DFT results

indium aluminum nitride (InAl₃N₄) [Pm], +2% biaxial strain in the (001) plane by PBEsol (remark: without LO-TO splitting) → top zone-centre optical mode 744 cm⁻¹
MoIrRu₃Ni₃ intermetallic [P-4m2] by LDA → cell volume per atom 12.3 A^3/atom
Hg3 S1 Te3 Zn1 [R3m], +3.6% shear strain between [11-20] and [0001] by evGW@r2SCAN → computed E_g^dir 0.385 eV
Nb1 S3 Se5 Sn3 [P3m1] by r2SCAN+rVV10 → enthalpy of formation -0.60 eV/atom
Fe₂Co₃Cu₃ intermetallic [P-4m2], -1% uniaxial strain along [110] by PET-OMat-S (machine-learned potential) → cell volume per atom 11.4 A^3/atom
ScRhSnAl₄ intermetallic [P4/mmm] by HSE06 → c33 207.3 GPa, c44 36.62 GPa, ν_H 0.283, polycrystalline longitudinal elastic wave velocity v_l 5.933 km/s, polycrystalline transverse sound velocity 3.265 km/s, θ_D from the mean sound velocity 414.9 K
Al1 C4 Cs2 O12 Sc1 [P-1] by HSE06 → computed E_g^dir 6.051 eV
PtAl₅ intermetallic [P-3m1] by EAM (force field) (remark: doubtful: it relaxed to a cell whose proportions differ from the given one's by over 8%) → cell volume per atom 15.9 A^3/atom
FeCo3B4 [Pm] by PET-OMat-S (machine-learned potential) → cell volume per atom 7.8 A^3/atom
C2 Si1 Ti1 [Pmm2] by PBEsol → enthalpy of formation 0.26 eV/atom
Cd1 Pb2 S1 Se2 [I4mm] by r2SCAN → computed E_g^dir 1.158 eV
Bi1 Ga1 La1 Sb1 [C222₁] by WC → computed band gap E_g 0.00 eV
hcp copper [P6₃/mmc], +4.5% biaxial strain in the (0001) plane, other dimensions held by PBEsol (remark: without LO-TO splitting) → top zone-centre optical mode 228 cm⁻¹
molybdenum aluminum silicide (Mo₆AlSi) [P4/mmm] by r2SCAN → cell volume per atom 15.1 A^3/atom
CsPdO6Br [P312] by PBEsol → cell volume per atom 16.3 A^3/atom
Ta₅Os intermetallic [P4/mmm] by r2SCAN → c33 310.6 GPa, c44 100.6 GPa, ν_H 0.334, polycrystalline longitudinal elastic wave velocity v_l 4.476 km/s, polycrystalline transverse sound velocity 2.237 km/s, θ_D from the mean sound velocity 288.9 K
titanium vanadium nitride (Ti₃V₂N₄) [C2/m], at 4 GPa by r2SCAN → bulk modulus B 275 GPa
Ge3 Si1 [P2₁/m], -1% biaxial strain in the (001) plane by r2SCAN (remark: without LO-TO splitting) → top zone-centre optical mode 485 cm⁻¹
scandium bismuth sulfide (ScBiS₃) [R3c], +1% biaxial strain in the (0001) plane by HSE06 (remark: doubtful: two programs disagree under PBEsol) → directional harmonic mean hole mass ⟨1/m_h*⟩⁻¹ 0.965 m_e
AgCuS (copper silver sulfide) [Cmcm], -1% biaxial strain in the (001) plane by SevenNet-0 (machine-learned potential) → cell volume per atom 19.1 A^3/atom [lab value: unstrained AgCuS (Cmcm): volume 18.00 Å³/atom (diffraction)]
indium aluminum phosphide (In₅AlP₆) [Pm] by PBEsol → enthalpy of formation -0.26 eV/atom
Zr₂HgAl intermetallic [Cmmm] by PBEsol → cell volume per atom 19.6 A^3/atom
C28H14S2 [P-1] by r2SCAN+D3(BJ) (remark: doubtful: the cell isn't fully relaxed) → enthalpy of formation -0.01 eV/atom
Sn3Bi4 [P-43m], at 2 GPa by HSE06 → computed band gap E_g 0.32 eV